Calculated properties

formula	space group	method	cell volume per atom [Å3/atom]	measured
inverse spinel In$_{2}$MgS$_{4}$	Imma	vdW-DF2	24.2	In2MgS4 (Fd-3m): volume 21.80 Å³/atom (diffraction)
Zn$_{3}$As$_{2}$ (zinc arsenide)	P4$_{2}$/nmc	DFT-PBE	21.1	volume 20.33 Å³/atom (diffraction)
In$_{2}$Li$_{2}$SiS$_{6}$	Cc	r2SCAN0	22.1	volume 21.87 Å³/atom (296 K, diffraction)
Pd2HfGa	Fm-3m	OFR2	15.9	-